With DFT-PBEsol, we obtain for an ultrathin sheet of Br2HfP2Zr (with the lattice vectors of HfZrP2Cl2) a mean distance to the nearest neighbour of 2.589 Å, a height between the outermost atoms of 3.213 Å and a mean distance from the Br site to its 3 nearest neighbours of 2.829 Å. With rSCAN, we obtain for an ultrathin sheet of indium monoselenide a calculated smallest direct gap of 1.966 eV. When unstrained Ga2O3 (C2/m) is measured, the volume is 10.44 Å³/atom (273 K, diffraction). Calculations on alpha-gallium oxide ((0001) plane strained biaxially by -1%) with PET-OMAD-S (machine-learned potential) yield a volume of 9.6 Å³/atom. With DFT-PBEsol, we obtain for Si3GeSn2 in Imm2 (-2% uniaxial strain along [010]) a longest distance from Si to its first shell of neighbours of 2.565 Å and a mean transverse strain of 0.458 %.